[LDA] Rb2SnBr4Cl2 (I4/mmm): theoretical band gap Eg = 1.0 eV
[PBE+D3(BJ)] NaBiS2 (Fdd2) (remark: doubtful): theoretical band gap Eg = 0.7 eV [expt.: NaBiS2 (alloy, Fm-3m): band gap = 1.4 eV (nanostructure, optical absorption)]
[PBE0@PBE] cubic Li2S: theoretical band gap Eg = 5.0 eV
[GW (G₀W₀@PBE)] tausonite (SrTiO3), at 5 GPa: theoretical band gap Eg = 3.4 eV [expt.: SrTiO3 (Pm-3m) at ambient pressure: band gap = 3.2 eV (bulk)]